Calculated properties

Q: What does r2SCAN+U give for CuV2O6 (space group P-1, No. 2)?
A: The D_calc is 3.93 g/cc and the E_hull (compound itself excluded from the hull) is -6 meV per atom.

Q: What does r2SCAN+rVV10 give for TeO2 (space group P2_12_12_1, No. 19)?
A: The ΔHf is -1.12 eV per atom.
When TeO2 (P43212) is measured, the formation enthalpy is -322.7 kJ/mol (298.15 K).

Q: What does r2SCAN+rVV10 with the gap of HSE06, with independent particles give for PbReO4Cl (space group Pmn2_1, No. 31)?
A: The extinction coefficient k of the film at 633 nm is 0.00 and the Re(ñ) of the film at 633 nm is 2.24.

Task: estimate the Boltzmann equation in r2SCAN, with Ba's mass set to 226 result for Ba8In8O19 (space group Cm) (temperature: 300, mass of: Ba, mass: 226.0).
Answer: wave-like tunneling fraction of the lattice thermal conductivity at room temperature from the Boltzmann transport equation in r2SCAN with the mass of one element altered 24.12 %, four-phonon contribution to the total scattering rate of heat-carrying phonons at room temperature with one element's mass modified (BTE, r2SCAN) 9.1 %, phonon mean free path at 50% cumulative lattice thermal conductivity at room temperature (BTE, r2SCAN, one element's mass changed) 41.1 nm, lattice thermal conductivity along the a axis at room temperature from the Boltzmann transport equation in r2SCAN with the atomic mass of one element changed 1.83 W m⁻¹ K⁻¹, b-axis lattice thermal conductivity at room temperature (BTE, r2SCAN) with the atomic mass of one element changed 1.58 W m⁻¹ K⁻¹ and r²SCAN Boltzmann transport lattice thermal conductivity κ_lat along c at room temperature with an artificial mass for one element 1.94 W m⁻¹ K⁻¹